{"formula": "ordered Hf0.5Ti0.5Si2", "sg": "Amm2", "case": "+2.4% axial strain in the [100] direction", "xc": "GGA-PBE", "average DOS within approximately ±0.2 eV of the Fermi level [states/eV per atom]": 0.241}
{"formula": "SrLuNi2O5", "sg": "Pmma", "xc": "PBE+U", "average volume per atom [Å³ per atom]": 12.1}
{"formula": "ordered W0.75Mo0.25S2", "sg": "P-6m2", "case": "-3% isotropic strain within the (0001) plane", "xc": "GFN1-xTB (tight binding)", "E(ε) − E(0) [meV atom⁻¹]": 23.13, "⟨σ∥⟩ (tension positive) [GPa]": -7.607}
{"formula": "body-centered cubic Ni", "xc": "GGA-PBEsol", "average volume per atom [Å³ per atom]": 10.5, "experimental value": "Ni (Fm-3m): volume = 10.94 Å³/atom (293 K, diffraction)"}
{"formula": "TaIrCo2", "sg": "P4/mmm", "case": "at p = 5 GPa", "xc": "LDA (VWN)", "average DOS within approximately ±0.2 eV of the Fermi level [states/eV per atom]": 0.795, "mean magnitude of the group velocity on the Fermi surface [10⁵ m/s]": 3.231}
{"formula": "BiMn2VO7", "sg": "Cm", "case": "-2% isotropic strain within the (001) plane", "xc": "MACE-MPA-0 (machine-learned potential)", "average volume per atom [Å³ per atom]": 12.6}
{"formula": "LiAgN2O4", "sg": "Cm", "xc": "PBE+D3(BJ)", "calculated minimum direct band gap [eV]": 1.408}
{"formula": "ordered Ge0.125Si0.875", "sg": "P-43m", "case": "-2.4% isotropic strain within the (001) plane", "xc": "PET-MAD-S 1.6 (machine-learned potential)", "lowest q = 0 optical phonon frequency ν_opt (minus sign if imaginary) [1/cm]": 133.1}
{"formula": "Ag4PdCuSn2", "sg": "Pm", "case": "+0.75% isotropic strain within the (001) plane", "xc": "GGA-PBEsol", "a-axis lattice constant [angstrom]": 5.026, "b lattice parameter [angstrom]": 4.685, "lattice constant c [angstrom]": 5.806, "theoretical density [g/cm³]": 10.19, "mean nearest-neighbor separation [angstrom]": 2.816, "shortest center-to-vertex distance in the Sn coordination polyhedron [angstrom]": 2.819}
{"formula": "AuAg", "sg": "R-3m", "xc": "PET-OMAD-S (machine-learned potential)", "bulk modulus K [GPa]": 138}
{"formula": "Ba2ZrPbO6", "sg": "Fm-3m", "case": "constrained to the Ba2ZrTiO6 lattice", "xc": "GGA-PBE", "lowest q = 0 optical phonon frequency ν_opt (minus sign if imaginary) [1/cm]": -115.9, "average ε∞": 4.951, "mean long-wavelength refractive index": 2.225, "optical birefringence (extraordinary minus ordinary)": 0.000}
{"formula": "AuCu3-type ScIn3", "xc": "r²SCAN+rVV10", "average volume per atom [Å³ per atom]": 22.4, "experimental value": "volume = 22.18 Å³/atom (diffraction)"}
{"formula": "1T-PdTe2", "case": "-2% isotropic strain within the (0001) plane", "xc": "PET-OMAD-S (machine-learned potential)", "E(ε) − E(0) [meV atom⁻¹]": 6.830, "⟨σ∥⟩ (tension positive) [GPa]": -2.176}
{"formula": "InBiPI", "case": "sheet", "xc": "r2SCAN meta-GGA", "remark": "doubtful", "E_vac − EF [eV]": 4.58}
{"formula": "Pd3Au3Sn2", "sg": "Pmm2", "xc": "DFT-LDA", "remark": "doubtful: it includes the strain energy of another functional's geometry", "formation energy [eV atom⁻¹]": -0.28}
{"formula": "ScTiAl2O6", "sg": "P-3m1", "xc": "GGA-PBEsol", "formation energy [eV atom⁻¹]": -3.17}